Formula; Space group; System; Functional; Remark; Result; lab value
InKTe2; I4/mcm; -; PET-OMat-S (machine-learned potential); -; volume 36.4 Å³/atom; volume 33.53 Å³/atom (diffraction)
TiVO4; Pmn21; -; PBEsol; -; "lattice constant a 3.712 Å; lattice constant b 5.891 Å; lattice constant c 8.784 Å; density 2.815 g/cm³; mean distance to the nearest neighbour 1.793 Å; shortest distance between two atoms 1.701 Å"; -
(001) WIn2O6 surface; P42/mnm; 19.3 Å film; HSE06; -; computed smallest direct gap 2.684 eV; -
Ga4InAs5; R3m; Mg_{Ga} (site 1 of 4), 1 in 16; r2SCAN+D4; -; "computed widest gap near the Fermi level 0.584 eV; computed gap between filled and empty levels 0.000 eV"; "Ga0.8In0.2As (alloy, F-43m): band gap 1.13 eV (film, 300 K, direct; epitaxial single crystal on (100) GaAs, n = 1e17-1e18 cm-3, electroreflectance)"
(100) Ag3In surface; I4/mmm; 4.2 Å film; PBE+D4; doubtful: the k-mesh, or the interpolation on it, may be too coarse; density of states within about 0.2 eV of the Fermi level 0.308 states/eV per atom; -
In3Se2S; Cm; sheet, 2 layers; PBE0@PBE; doubtful; electron affinity 4.18 eV; -
wurtzite InP; P63mc; -; Vashishta (force field); -; volume 25.8 Å³/atom; InP (F-43m): volume 25.41 Å³/atom (diffraction)
B20 RhSi; P213; (001) surface, 4.7 Å film; r2SCAN; -; work function 4.55 eV; -
(010) ZrHfH4 surface; C2/m; 5.3 Å film; r2SCAN+rVV10; -; density of states within about 0.2 eV of the Fermi level 0.316 states/eV per atom; -
Al2InPAs2; Imm2; -; PBE+D3; -; computed band gap 1.13 eV; -
half-Heusler NiDySb; -; -; PBEsol; -; "lattice constant a 6.272 Å; density 9.234 g/cm³; mean distance to the nearest neighbour 2.716 Å; shortest distance between two atoms 2.716 Å"; a = 6.308 Å (diffraction)
KCsF2; P4/mmm; Ba_{Cs}, 1 in 8; LDA; doubtful: it includes the strain energy of another functional's geometry; substitution energy -0.03 eV; -
CaF2; -; (010) film, about 7 Å thick, with Br for the outermost F; PBEsol; -; "mean distance to the nearest neighbour 2.318 Å; height between the outermost atoms 7.969 Å; distance from a replaced site to the nearest atom of the rest of the film 2.821 Å"; -
Mg4GeSiO8; P3m1; neutral Mg vacancy (site 2 of 2), 28-atom cell, from the pure elements; r2SCAN; -; defect formation energy 11.11 eV; -
(010) Zn2SrSi2 surface; Imm2; 4.4 Å film; LDA; doubtful: it includes the strain energy of another functional's geometry; surface energy 0.97 J/m2; -
NaK5Sb2; P3m1; -; MS2; -; energy of mixing from Na3Sb and K3Sb in the P63/mmc structure 23.61 meV/atom; -
(101) TlSe-type InTlTe2 surface; I4/mcm; 8.1 Å film; LDA; -; surface energy 0.49 J/m2; -
Ti2CTe2; I4/mmm; sheet, 1 layer; LDA; doubtful: it includes the strain energy of another functional's geometry; energy of formation -0.37 eV/atom; -
L10 AuNi; -; -; EAM (force field); doubtful: it relaxed to a cell whose proportions differ from the given one's by over 8%; volume 14.0 Å³/atom; -
HgS; P3221; I substituting for S, 1 in 12; PBE; -; substitution energy 0.78 eV; -
(100) TiZrSi2 surface; Pmn21; 7.5 Å film; AM05; -; computed band gap 0.00 eV; -
Sn2CuCo; P-3m1; -; MACE-MPA-0 (machine-learned potential); -; "elastic constant C44 48.39 GPa; Poisson's ratio (Hill average) 0.330"; -
Bi4CdZnO12; Pm; -; SCAN; doubtful: the gap is so narrow that the bands may be inverted; mean electron mass 0.35 m_e; -
W2SSe3; C2/m; sheet, 2 layers; GLLB-SC; doubtful; mean electron mass 0.50 m_e; -
W2B; I4/mcm; (101) surface, 9.0 Å film; r2SCAN; -; density of states within about 0.2 eV of the Fermi level 0.514 states/eV per atom; -
(11-20) In5P2AsSb2 surface; R3m; 6.5 Å film; PBEsol; -; computed smallest direct gap 0.528 eV; -
luzonite-type Ga3InP4; P-43m; -; GLLB-SC; -; computed band gap 2.11 eV; -
chalcopyrite AlCuSe2; I-42d; -; PET-OMat-S (machine-learned potential); -; volume 22.2 Å³/atom; volume 21.54 Å³/atom (diffraction)
(010) Cd3MgS2Se2 surface; Cm; 10.5 Å film; PBEsol; -; "mean distance to the nearest neighbour 2.491 Å; distance between the film's outermost nuclei 9.010 Å; shortest distance between two atoms 2.387 Å"; -
(010) Cd4SSe3 surface; Cm; 10.6 Å film; PBEsol; -; "mean distance to the nearest neighbour 2.547 Å; distance between the film's outermost nuclei 8.966 Å; shortest distance between two atoms 2.440 Å"; -
AlGa5N6; Cm; V_{N}⁰ (site 1 of 6), 36-atom cell, from the pure elements; PBE; doubtful: it includes the strain energy of another functional's geometry; defect formation energy 4.37 eV; -
Sn4SiGe5; R3m; -; PET-MAD-S 1.6 (machine-learned potential); -; energy of formation 0.10 eV/atom; -